We ran WC on AgMgSn2Sr in I-4m2, No. 119 and found that its average volume per atom is 26 Å³ per atom.
When IO4Sb3 in P4/mmm, No. 123 is calculated with PBEsol, the ΔHf is -1.1 eV per atom.
When molybdenum disilicide in Cmcm, No. 63 is calculated with r²SCAN+rVV10, the average DOS within approximately ±0.2 eV of the Fermi level is 0.348 states/eV per atom.
We ran PBEsol+DMFT on C5CrSi3Ti in P3m1, No. 156 (+1% isotropic strain within the (0001) plane) and found that its long-time d-shell moment in the paramagnet (maximum over sites) is 1.849 Bohr magnetons and its largest unscreened (instantaneous) d-shell local moment is 2.450 Bohr magnetons.
Experimentally, AgAlO2 (P63/mmc) has a volume of 11.09 Å³/atom (diffraction). When 2H-silver aluminate is calculated with PET-OMAD-S+D3(BJ) (machine-learned potential), the average volume per atom is 11 Å³ per atom.
We ran PBEsol on MgInGaTe2S2 in P1 and found that its static εr is 11.
We ran r²SCAN+D4 on Al2BaCaIn2Te8 in P422, No. 89 and found that its mean clamped-ion dielectric constant is 7.517 and its mean long-wavelength refractive index is 2.742.
When SrLaCu in Cmcm is calculated with MACE-MPA-0 (machine-learned potential) (remark: doubtful: it relaxed to a cell whose proportions differ from the given one's by over 8%), the average volume per atom is 34 Å³ per atom.
When lithium hydride in R3m, No. 160 (-1.5% isotropic strain within the (0001) plane) is calculated with r2SCAN, the calculated minimum direct band gap is 3.890 eV.
We ran PBEsol on N3Ti2Y in I4/mmm, No. 139 (6 GPa) and found that its average DOS within approximately ±0.2 eV of the Fermi level is 0.385 states/eV per atom.
When CaAgAs in F-43m (on the lattice of CaAgSb) is calculated with r²SCAN+D3(BJ), the calculated Eg is 0.0 eV.
We ran PBEsol on Ag2BaBr8 in I422, No. 97 (+1% strain applied along the [110] axis) and found that its ΔE vs. the undeformed cell is 0.227 meV atom⁻¹ and its stress along the uniaxial loading direction (positive for tension) is 0.233 GPa.
We ran PBEsol on BaMn2PbGe in Cmcm (remark: not the ground state) and found that its Poisson's ratio from the Hill-averaged bulk and shear moduli is 0.257, its isotropic aggregate VP is 3.249 km s⁻¹, its transverse elastic wave velocity in the polycrystal is 1.857 km s⁻¹ and its Debye temperature (elastic) is 214.4 K.
We ran HSE06 on BaCdO2 in P3121, No. 152 and found that its calculated Eg is 3.0 eV.
In experiments on TaGe2 (P6222) at ambient pressure, the volume is 15.79 Å³/atom (diffraction). When TaGe2 in P6222 (at 20 GPa) is calculated with r²SCAN+SOC, the average volume per atom is 15 Å³ per atom.
When AgHf2NZr in P4/mmm, No. 123 is calculated with r2SCAN, the ρ × λ parallel to the c axis is 14.68 10⁻¹⁶ Ω m².
We ran PET-OMat-S (machine-learned potential) on Li3PSSe3 in Cm, No. 8 and found that its K0 is 28 GPa.
We ran PBEsol on AlAs2GaIn2Sb2 in Pm, No. 6 (+3% isotropic strain within the (001) plane) and found that its lowest q = 0 optical phonon frequency ν_opt (minus sign if imaginary) is 41.80 cm⁻¹.
When Cd3Mg2S4Te in R3m, No. 160 is calculated with r2SCAN, the calculated Eg is 0.9 eV.
When Ca2Pd2CoNiP4 in C222 is calculated with PET-OMat-S (machine-learned potential), the K0 is 112 GPa.
When BaCu2GaGe in I-4m2, No. 119 is calculated with LDA+SOC, the average DOS within approximately ±0.2 eV of the Fermi level is 0.566 states/eV per atom.
When As4GeSTe6 in P-3m1, No. 164 is calculated with PET-OMat-S (machine-learned potential) (remark: doubtful: it includes the strain energy of another functional's geometry), the ΔHf is 0.0 eV per atom.
When BiO3Sc in R-3, No. 148 is calculated with r2SCAN (remark: without LO-TO splitting), the ω_max(Γ) is 575 cm⁻¹.
We ran HISS on CuTe2Tl in I-42d, No. 122 and found that its average volume per atom is 31 Å³ per atom.
We ran rVV10 on As4CdGa4S in R3m, No. 160 (same cell size and shape as ZnGa4As4S) and found that its calculated minimum direct band gap is 0.533 eV.
When Al3NiRh in Cmcm, No. 63 is calculated with r2SCAN, the average DOS within approximately ±0.4 eV of the Fermi level is 0.353 states/eV per atom, the frequency of the highest optical mode at Γ in the computed cell is 398.3 cm⁻¹ and the formation energy referenced to the I4/mmm phases of Ni2Al3 and Rh2Al3 is 13.56 meV atom⁻¹.
When marcasite-type ruthenium dinitride (+1.5% strain applied along the [001] axis) is calculated with r²SCAN-L, the ΔE vs. the undeformed cell is 2.051 meV atom⁻¹ and the stress along the uniaxial loading direction (positive for tension) is 5.151 GPa.
We ran PBEsol on CoNa2O2 in R-3m, No. 166 (remark: doubtful: two programs disagree under PBEsol) and found that its average DOS within approximately ±0.2 eV of the Fermi level is 0.913 states/eV per atom and its spin polarization ratio near the Fermi energy is -60.39 %.
We ran r2SCAN on FeInIrZr in F-43m, No. 216 and found that its average volume per atom is 16 Å³ per atom.
We ran optB88-vdW on NbNi3Si4 in R3, No. 146 (remark: doubtful: it includes the strain energy of another functional's geometry) and found that its ΔHf is -0.2 eV per atom.
We ran MACE-MPA-0 (machine-learned potential) on AgMo3 in Immm, No. 71 and found that its K0 is 181 GPa.
We ran HSE06 on zinc metagermanate in Amm2, No. 38 (remark: doubtful: it includes the strain energy of another functional's geometry) and found that its ΔHf is -1.7 eV per atom.